Computed values

CuSeS [#29], (001) biaxial strain, ε = +3%
functional: MS2
density of states within about 0.4 eV of the Fermi level: 0.593 states/eV per atom

LaRbS₂ [#166], (101̄0) biaxial strain, ε = -1.2%
functional: PET-OMAD-S (machine-learned potential)
volume: 29.3 Å³ per atom
measured: unstrained LaRbS2 (R-3m): volume 30.54 Å³/atom (293 K, diffraction)

Ta₃Hf₄ [#44]
functional: AM05
computed band gap: 0.00 eV

A-type gadolinium oxide, uniaxially strained by +2.4% along [0001], zero transverse strain
functional: LDA
net magnetic moment: 2.80 μB per atom